First-principles data

r²SCAN+U gives Ce8Pt2ZrO20 (P1) a volume of 13.2 Å³/atom.
DFT-r2SCAN predicts that BaSr2O3 (P-3m1) has a volume of 18.5 Å³/atom.
As measured, Fe3Al2Si3 (P-1) has a volume of 12.54 Å³/atom (293 K, diffraction). DFT-r2SCAN gives Fe3Al2Si3 (P-4n2) a volume of 12.2 Å³/atom.
DFT-r2SCAN predicts that the (001) surface of Hf5TiC6 (P4/mmm) has a surface energy of 1.79 J/m2.
DFT-r2SCAN gives Sc2Co3Ga (P63/mmc) a shear modulus of 56 GPa and a Young's modulus of 146 GPa.
DFT-r2SCAN gives Nb2Mo7C6O2N2 (P-3m1) a formation energy of -0.68 eV/atom.
the study of a defect (r²SCAN+rVV10, against HSE06's band edges) gives interstitial H in GaSiAs (Cmc21) a defect's formation energy in mid-gap, under the growth that favours it of 1.70 eV.
DFT-r2SCAN predicts that Hf3In2B4 (P-6m2) has a shear modulus of 78 GPa and a Young's modulus of 199 GPa.
DFT-r2SCAN gives Zr6Au3C4 (R-3m) a volume of 16.0 Å³/atom.
In experiments on Cd3(BO3)2 (Pnnm), the volume is 11.70 Å³/atom (290 K, diffraction). DFT-r2SCAN predicts that Cd3(BO3)2 (R-3c) has a volume of 11.3 Å³/atom.
DFT-r2SCAN gives Ta6V2Os8Ir8Zn8H (P1) (no spin) a density of 16.97 g/cm³, a cohesive energy of 6.23 eV/atom and a states at Fermi level of 0.318 per eV per atom.
DFT-r2SCAN gives InAlCl4(001) (P21/c) an ionization potential of 7.29 eV.
DFT-r2SCAN gives Sc8Pt24B (Pm-3m) a volume of 15.6 Å³/atom.
r²SCAN+U predicts that Mg2VO3 (P-3m1) has a shear modulus of 125 GPa and a Young's modulus of 303 GPa.
the study of adsorption in HSE06 (starting from r²SCAN's structures) gives Cr2WMo2O12(100) (Pbcn) (slab: large) an adsorption energy of OH by HSE06 of 1.30 eV.
r²SCANh gives Zn3Be8SiTe12 (P1) a formation energy of -0.40 eV/atom.
DFT-r2SCAN predicts that Sr2YCu3O7 (Pmmm) has a bulk modulus of 140 GPa.
DFT-r2SCAN predicts that Lu2Hf3 (Cmme) has a shear modulus of 42 GPa and a Young's modulus of 104 GPa.
r²SCAN+rVV10 predicts that LiN4 (I41/amd) has a magnetic moment of 0.00 μB/atom.
r²SCAN+rVV10 predicts that Pt11Te13 (P3m1) has a magnetic moment of 0.00 μB/atom.
DFT-r2SCAN predicts that barium bismuthate (Pm) has a formation energy of -1.99 eV/atom.
DFT-r2SCAN gives Cu2GaS3(100) (Imm2) (remark: on (100), nearest to Cu and S) a barrier to splitting adsorbed H2O in r2SCAN of 1.35 eV, a barrier to splitting gaseous H2O in r2SCAN of 0.76 eV, an energy of H2O's fragments side by side in r2SCAN of 0.75 eV and a transition-state energy for splitting H2O in r2SCAN of 0.76 eV.
As measured, ZnSe (F-43m) has a formation enthalpy of -163 kJ/mol, or -0.846 eV/atom. r²SCAN+rVV10 predicts that zinc selenide (Pm-3n) has a formation energy of -0.65 eV/atom.
DFT-r2SCAN predicts that RbThS2 (R-3m) has a magnetic moment of 0.00 μB/atom.
DFT-r2SCAN predicts that the (02-21) surface of CsPb30Se30Br (R-3) has a surface energy of 0.25 J/m2.
r²SCAN+U predicts that manganese(II) arsenate(211) (P4332) (remark: may be polar) has a surface energy of 1.02 J/m2.
DFT-r2SCAN predicts that FeCo3Si4 (R3) has a largest atomic moment of 0.97 μB, a magnetisation of 0.00 T, a size of the spin polarisation at Fermi level of 0.00 % and a lead of parallel spins over the best other order of -9 meV per magnetic atom.
DFT-HSE06 predicts that NaCuMgSnS4 (Pc) has a computed band gap of 2.48 eV.
DFT-r2SCAN gives Ta21O25 (Cmmm) a bulk modulus of 139 GPa.
DFT-r2SCAN gives BaCe2Ir5 (R-3m) (remark: the magnetic order is undecided) a magnetic moment of 0.09 μB/atom.
DFT-PBEsol gives Ti4Au2SiC2 (P63/mmc) a formation energy of -0.74 eV/atom.
DFT-r2SCAN gives La15TcO16Se4S8 (Pm) a density of 5.57 g/cm³, an energy above competing phases of 78 meV/atom and a cohesive energy of 6.25 eV/atom.